Simulation summary

GFN1-xTB (tight binding) predicts that ordered Sn0.25Si0.25Ge0.5 (space group Pmm2, #25) (at 4.5 gigapascals) has an atomic volume of 24.2 Å3/atom.
r2SCAN+rVV10 predicts that W3Ta (space group P4/mmm, #123) has an atomic volume of 16.3 Å3/atom.
HSE06 gives WTaGeSi3 (space group P4mm, #99) (biaxially strained by -1.6% in the (100) plane) an atomic volume of 14.0 Å3/atom.
PET-OMAD-S+D3(BJ) (machine-learned potential) predicts that ordered Sn0.2Si0.8C (space group I-4, #82) has an atomic volume of 11.1 Å3/atom.
PBEsol predicts that WPbBaO6 (space group P312, #149) (at 6 gigapascals) has an atomic volume of 15.1 Å3/atom.
HSE06 gives Ga2InP2Sb (space group Imm2, #44) (-1.5% [010] uniaxial strain) an atomic volume of 24.6 Å3/atom.
HISS predicts that SiS2 (silicon disulfide) (space group P3221, #154) (at 1.5 gigapascals) has an atomic volume of 20.6 Å3/atom. As measured, SiS2 (I-42d) at ambient pressure has a volume of 21.34 Å³/atom (diffraction).
MACE-MPA-0+D3(BJ) (machine-learned potential) gives K3RbGe2As4 (space group Cm) (-2% uniaxial strain along [100]) an atomic volume of 30.3 Å3/atom.